Simulation summary

| Crystal | Space group | System | experiment | Method | Result |
|---|---|---|---|---|---|
| fluorite-type RaF2(111) surface | - | - | - | r²SCAN | specific surface energy 0.31 J m-2 |
| Mg5Te4S | I-4 | temperature: 300 | - | derived from AMSET without the carriers' screening of phonons (r²SCAN's bands fitted to HSE06's, with spin-orbit coupling), and from the phonons' Boltzmann equation (r²SCAN+rVV10) | peak n-type ZT at 900 K with the lattice thermal conductivity scaled from 300 K 0.274 |
| Ag2ZnSiTe3S | Cm, No. 8 | - | - | Boltzmann equation in r²SCAN | fractional contribution of intermode tunnelling to κph at room temperature from the phonon Boltzmann equation in r2SCAN 12.47 %; anisotropy factor κ_lat(max)/κ_lat(min) at room temperature from the BTE with the r2SCAN meta-GGA 1.45; κ_lat along the lowest-conductivity axis (T = 300 K, BTE, r²SCAN) 0.67 W/mK; average frequency-normalised phonon linewidth at room temperature (Boltzmann transport, r2SCAN) 4.67 %; average lattice thermal conductivity at room temperature from the Boltzmann transport equation with r2SCAN 0.83 W/mK |
| Ba3LaO4 | C2/m, No. 12 | - | - | phonons alone in r²SCAN, at 300 K | electron MFP at room temperature (r²SCAN, incl. SOC correction if any) 7.9 nm; ρph(300 K) from r2SCAN with any SOC correction 33.18 μΩ cm |
| ZrRh | Cmcm, No. 63 | - | - | r²SCAN | compression modulus 173 GPa |
| Li2BaTe2 | P-3m1, No. 164 | - | - | r²SCAN+rVV10 | calculated density 4.35 g cm⁻³; energy relative to competing phases 18 meV/atom; E_coh 3.63 eV per atom |
| Fe5Al6 | I4/mmm | - | - | r²SCAN | middle principal plasma frequency normalised by the highest 1; fraction of incident solar radiation absorbed by a flat surface 50 %; T_vis (daylight, 10 nm thick film) 31 %; −Re(ε)/Im(ε) at a wavelength of 250 nm 0.00; reflectance at 250 nm 43 %; ΔR between polarizations at 250 nm 5 points |
| Hg2GeSiP4 | I-4 | - | - | r²SCAN+rVV10 | mean atomic volume 21.5 Å³/atom |
| Ca2LaN2 | R-3m, No. 166 | - | - | r²SCAN | rigidity modulus 17 GPa; Young's modulus of elasticity 46 GPa |
| Cu2CdGeS4 | I-42m, No. 121 | - | Cu2CdGeS4 (Pmn21): volume 19.85 Å³/atom (diffraction) | r²SCAN | mean atomic volume 19.8 Å³/atom |
| Sc2TeS2 | Immm | - | - | r²SCAN+rVV10 | net magnetic moment μ 0.00 μB per atom |
| Fe7Ni5(061) surface | Cmmm, No. 65 | - | - | r²SCAN | E_vac − EF 4.83 eV |
| ScOsGe(20-21) surface | P-62m, No. 189 | - | - | r²SCAN | specific surface energy 2.02 J m-2 |
| RbLiZnO2 | I-4m2, No. 119 | - | - | Boltzmann equation in r²SCAN+rVV10 | fractional contribution of intermode tunnelling to κph at room temperature from the phonon Boltzmann equation in r2SCAN 3.63 %; anisotropy factor κ_lat(max)/κ_lat(min) at room temperature from the BTE with the r2SCAN meta-GGA 3.02; κ_lat along the lowest-conductivity axis (T = 300 K, BTE, r²SCAN) 1.90 W/mK; average frequency-normalised phonon linewidth at room temperature (Boltzmann transport, r2SCAN) 3.21 %; average lattice thermal conductivity at room temperature from the Boltzmann transport equation with r2SCAN 4.45 W/mK; mean phonon thermal conductivity κph at room temperature and 50 nm grain size calculated using r2SCAN with van der Waals corrections 3.5 W/mK |
| Sr2SiS4 | P21/m, No. 11 | - | - | r²SCANh | mean atomic volume 24.6 Å³/atom |
| La2O2Te | I4/mmm, No. 139 | - | - | r²SCAN+rVV10 | calculated density 6.57 g cm⁻³; energy relative to competing phases -220 meV/atom; E_coh 6.67 eV per atom |
| BaMnTeO6 | P312, No. 149 | - | - | r²SCAN | phonon mean free path at 50% cumulative lattice thermal conductivity at room temperature (BTE, r2SCAN) 27.7 nm; Γ_4ph/Γ_total of heat-carrying phonons at room temperature (r2SCAN, BTE) 5.6 % |
| mazorite (Ba3(PO4)2) | - | (0001) slab | - | r²SCAN+rVV10 | VBM depth below vacuum 4.51 eV |
| Pd6HgTe2 | I4mm, No. 107 | - | - | r²SCAN+rVV10 | mean atomic volume 18.7 Å³/atom |
| Na2Pd2Sb(11-1) surface | C2/c, No. 15 | - | - | r²SCAN | specific surface energy 0.64 J m-2 |
| mcbirneyite (Cu3V2O8) | - | element: O | - | harmonic phonons (r²SCAN+U, with PBEsol+U's Born charges) | lowest q = 0 optical phonon wavenumber at the r2SCAN+U level (negative for an unstable mode) 64 cm-1; r2SCAN+U wavenumber of the highest optical mode at Γ excluding the non-analytical term 916 cm-1; lowest vibrational frequency among modes that double the unit cell (r2SCAN with Hubbard U, negative for an unstable mode) 51 cm-1; r2SCAN+U most negative phonon frequency (0 if no imaginary modes) 0 cm-1; phonon ω_max (r2SCAN+U) 966 cm-1; ⟨ωph⟩ (r2SCAN+U) 381 cm-1 |
| Ca2Sb2O7 | Imma, No. 74 | - | Ca2Sb2O7 (Fd-3m): volume 12.27 Å³/atom (diffraction) | r²SCAN | mean atomic volume 12.7 Å³/atom |
| BrF5(010) surface | Cmc21, No. 36 | - | - | r²SCAN+rVV10 | specific surface energy 0.13 J m-2 |
| CuNbO3F | P-1, No. 2 | - | - | r²SCAN+U with the gap of HSE06, with independent particles | film k at 193 nm 0.80; real part of the film's complex refractive index at 193 nm 2.55 |